## NH2Se2Br2 in P-1
r2SCAN+D4 results
V/N: 21.1 Å^3/atom

## Ir7 V1 in P4/mmm
PBE results
V/N: 14.3 Å^3/atom

## Ga1 La2 Mn1 O6 in P2$_{1}$/c
r2SCAN+U+rVV10 results
V/N: 11.9 Å^3/atom

## Ru2 Th1 in P6$_{3}$/mmc
PBEsol results
V/N: 18.1 Å^3/atom
expt.: Ru2 Th1 (Fd-3m): volume = 18.67 Å³/atom (diffraction)

## Cr1 Cs3 F9 Mo1 in R3m
PBE results
V/N: 20.4 Å^3/atom

## AgF2 in I4/mcm
r2SCAN results
V/N: 13.8 Å^3/atom
expt.: AgF2 (Pbca): volume = 13.59 Å³/atom (diffraction)

## NaCl-type ThS
PBE results
V/N: 23.4 Å^3/atom
expt.: volume = 22.93 Å³/atom (diffraction)

## Ce2 Hf1 O6 Yb1 in P2$_{1}$/c
r2SCAN+U results
V/N: 14.3 Å^3/atom

## Mn1 Pa1 Si2 in P2$_{1}$/m
r2SCAN results
V/N: 16.4 Å^3/atom

## Be1 Ir1 Lu1 in P6$_{3}$/mmc
r2SCAN results
V/N: 16.6 Å^3/atom

## Al1 F6 Hg3 in R-3m
r2SCAN results
V/N: 17.3 Å^3/atom

## BaInSn in Imm2
r2SCAN results
V/N: 34.8 Å^3/atom

## Al2 Cs5 F11 in P4/mmm
r2SCAN results
V/N: 18.2 Å^3/atom

## Ba2 Pb1 Pt1 in Cmcm
PBE results
V/N: 35.6 Å^3/atom

## Ce1 Hg1 O8 V2 in I-4m2
r2SCAN results
V/N: 13.7 Å^3/atom

## O5 U2 in Pbam
r2SCAN+rVV10 results
V/N: 15.9 Å^3/atom
expt.: O5 U2 (Pnma): volume = 16.04 Å³/atom (diffraction)

## BaRhAs in P213
r2SCAN results
V/N: 24.9 Å^3/atom

## LiMo2BO8 in P2
r2SCAN results
V/N: 11.9 Å^3/atom

## Co2 O5 Rb3 in C2/m
r2SCAN+U results
V/N: 18.3 Å^3/atom

## F3 O3 P1 Te1 in Cc
r2SCAN results
V/N: 17.8 Å^3/atom

## Ga1 Ge5 Mn6 Tm1 in Cmm2
r2SCAN results
V/N: 15.3 Å^3/atom

## La2 Sn1 Te3 in P-4m2
HSEsol results
V/N: 30.7 Å^3/atom

## Ga2Al4O9 in P-3c1
r2SCAN results
V/N: 8.9 Å^3/atom

## HfZr2NbAl3 in P-6m2
r2SCAN results
V/N: 18.7 Å^3/atom